| Crystal | Space group | Case | Method | Remark | Result | experimental value |
|---|---|---|---|---|---|---|
| CaNiSi2O6 | C2/c | -2% uniaxial strain along [001] | PBE+U | - | maximum site-projected spin moment 1.759 μB | - |
| tetragonal pentatantalum trisilicide | - | +1% biaxial strain in the (110) plane, other dimensions held | r2SCAN | - | theoretical band gap Eg 0.0 eV | unstrained Ta5Si3 (I4/mcm): band gap 0 eV (metallic, no gap) |
| NaCuH2O2 | C2 | - | r2SCAN | doubtful | density of states within about 0.2 eV of the Fermi energy 0.033 states/eV per atom | - |
| Ga2AlN3 | P63mc | -1% biaxial strain in the (10-10) plane | PBEsol | - | c 15.22 Å; calculated density 5.285 g/cm³; ⟨dNN⟩ 1.909 Å; minimum first-shell coordination distance d_min of Al 1.886 Å; longest Al bond length in the first coordination shell 1.908 Å; ε⊥ (normal to the (10-10) plane) 0.646 % | - |
| GeIn2S2Te2 | Imm2 | - | LDA | doubtful: it includes the strain energy of another functional's geometry | formation energy from the elements -0.3 eV/atom | - |
| ordered Sn0.5Si0.5O2 | Cmmm | +0.75% biaxial strain in the (001) plane | mBJ | - | theoretical band gap Eg 3.5 eV | - |
| W2C | Pbcn | -2.4% biaxial strain in the (001) plane | r2SCAN | - | volume 12 Å^3/atom | - |
| columbite titanium dioxide | - | +1% uniaxial strain along [001] | Buckingham (force field) | - | volume 10 Å^3/atom | unstrained TiO2 (P42/mnm): volume 10.41 Å³/atom (diffraction) |
| ordered ZnS0.5Se0.5 | P3m1 | +1% biaxial strain in the (11-20) plane | Stillinger-Weber (force field) | - | strain-induced change in total energy 1.718 meV per atom; mean in-plane stress (negative in compression) 1.238 GPa | - |
| GaB3N2P2 | P21/m | - | PBE+D3(BJ) | - | formation energy from the elements -0.1 eV/atom | - |
| MnPbF6 | P4/mmm | on the lattice of HgPbF6 | LDA+U | - | density of states within about 0.2 eV of the Fermi energy 0.301 states/eV per atom; spin polarisation near the Fermi level 34.91 %; maximum site-projected spin moment 3.741 μB | - |
| diamond-structure silicon | - | at 8 GPa | Tersoff (force field) | - | volume 19 Å^3/atom | Si (Fd-3m) at ambient pressure: volume 20.02 Å³/atom (298 K, diffraction) |
| BST50 | Fm-3m | - | PBE | - | electron effective mass 0.57 m_0 | - |
| K3NaTe2O6 | P-3 | -3.6% biaxial strain in the (0001) plane, other dimensions held | PBEsol | - | electron effective mass 1.14 m_0 | - |
| ottemannite tin sesquisulfide | Pnma | +2% biaxial strain in the (010) plane | rVV10 | - | a 9.208 Å; unit-cell parameter b 3.825 Å; c 14.35 Å; calculated density 4.385 g/cm³; ⟨dNN⟩ 2.615 Å; minimum first-shell coordination distance d_min of Sn 2.565 Å | Sn2S3 (Pnma): a = 8.878, b = 3.751, c = 14.02 Å (diffraction, on the paper's own axes); unstrained Sn2S3 (ottemannite, Pnma): density 4.806 g/cm³ (calculated from X-ray cell) |
| Zn3InAlO6 | R3m | - | revPBE+D3(BJ) | - | theoretical Eg (direct) 0.460 eV | - |
| Na2Re2AsP | P4mm | - | PBE | - | theoretical band gap Eg 0.0 eV | - |
| MAX-phase Ti2CGe | - | +3% uniaxial strain along [0001] | r2SCAN | doubtful | density of states within about 0.2 eV of the Fermi energy 0.394 states/eV per atom | - |
| Zn2Ni3O5 | R-3m | spins alternating (11-20) planes | PBEsol | doubtful: the cell isn't fully relaxed | total magnetic moment per atom 0.0 μB/atom | - |
| Al8As7Bi | Pmm2 | - | PBEsol | - | VRH shear modulus G 36.67 GPa; Young's modulus (Voigt–Reuss–Hill average) 93.16 GPa; Poisson's ratio (Hill) 0.270; polycrystalline longitudinal elastic wave velocity vl 5.315 km/s; transverse sound velocity vt of the polycrystalline aggregate 2.983 km/s | - |
| ordered In0.5Ga0.5P | Pmn2_1 | -2% uniaxial strain along [100] | HSE06@PBE | - | theoretical Eg (direct) 1.770 eV | unstrained In0.5Ga0.5P (alloy, F-43m): band gap 1.98 eV |
| La2NiZnSb4 | P-4m2 | -0.8% biaxial strain in the (110) plane | revTPSS | - | density of states within about 0.2 eV of the Fermi energy 0.313 states/eV per atom | - |
| ordered Ge0.5Si0.5O2 | Cm | Cm order with 25% unlike pairs | PBE | - | formation energy from the elements -2.1 eV/atom | - |
| YSc2GaN4 | I4/mmm | - | r2SCAN+SOC | - | electron effective mass 0.34 m_0 | - |
| ordered Si0.5Sn0.5 | P3m1 | - | PBEsol | - | bulk modulus 61 GPa | - |
| Cd5Se4Te | I-4m2 | - | WC | doubtful: it includes the strain energy of another functional's geometry | formation energy from the elements -0.5 eV/atom | - |
| SnCSi2O8 | Pmmm | - | LDA | - | formation energy from the elements -1.7 eV/atom | - |
| Mg2La | Immm | - | PBE | - | density of states within about 0.4 eV of the Fermi energy 0.881 states/eV per atom; total energy with respect to the Cmcm structure -32.66 meV per atom | - |
| Sn2CGe | Pmm2 | at 4.5 GPa | LDA | - | theoretical band gap Eg 0.0 eV | - |
| Ba2TiSnO6 | P4/mmm | +0.75% uniaxial strain along [100] | PBEsol | doubtful | mh* (harmonic average over directions) 1.091 m_0 | - |
| B1 aluminum nitride | - | +2% biaxial strain in the (111) plane, other dimensions held | GW (G0W0 from PBE) | - | theoretical band gap Eg 5.4 eV | unstrained AlN (hexagonal): band gap 6.2 eV (300 K, direct) |
| cubic RbPbBr3 | Pm-3m | - | MACE-MPA-0 (machine-learned potential) | - | formation energy from the elements -1.4 eV/atom | - |